DFT results

compound  symmetry  functional  result  experiment
Sr3LaMn4O12  Im-3m, cubic  r2SCAN+U  mean Bader basin volume (Sr) 15.0 Å³; mean Bader basin volume (La) 16.7 Å³; mean Bader basin volume (Mn) 6.7 Å³; mean Bader basin volume (O) 11.4 Å³  -
ZnCrSnF6  Cc, monoclinic  r2SCAN+U  electron density of states mass 0.95 m_e; effective density of conduction states at 300 K 2.3e+19 per cm³; distance to the next conduction band of its spin 0.37 eV; distance to the conduction bottom of the other spin 0.21 eV; hole mass 34 m_e; hole density of states mass 10 m_e  -
Ba2ZrTe4  P21/m  r2SCAN+rVV10  electron mass (at 3° from the normal to the ab plane) 0.74 m_e; electron mass (along b) 0.75 m_e; electron mass (at 3° from a) 2.2 m_e  -
NpTiCl6  C2/m  r2SCAN+U+rVV10 shifted to the HSE06 gap  refractive index at 589 nm (along b) 1.87; refractive index at 589 nm (at 34° from c) 2.29; refractive index at 589 nm (at 51° from a) 2.77  -
Nd2(HPO3)3·H2O  P2_1/c, monoclinic  r²SCAN  volume 11.9 Å³ per atom  volume = 11.80 Å³/atom (diffraction)
Fr2TlAgI6  Fm-3m, cubic  r2SCAN+rVV10  absorption of a small sphere in water (400 to 700 nm) 11 μm²/μm³; absorption of a small sphere in water (700 to 1350 nm) 15 μm²/μm³  -
La3RuAg2  P2/m, monoclinic  r²SCAN  electrons per atom (filled shells, La 5d) 2.3; band centre from the Fermi level (filled shells, La 5d) -1.93 eV; electrons per atom (filled shells, La 4f) 0.2; band centre from the Fermi level (filled shells, La 4f) -1.54 eV; electrons per atom (filled shells, Ru 4d) 7.4; band centre from the Fermi level (filled shells, Ru 4d) -1.76 eV  -
Y6Mg2ON  Fm-3m, cubic  r²SCAN  mean Bader charge (Y) 1.02 e; mean Bader charge (Mg) -1.18 e; mean Bader charge (O) -1.60 e; mean Bader charge (N) -2.13 e  -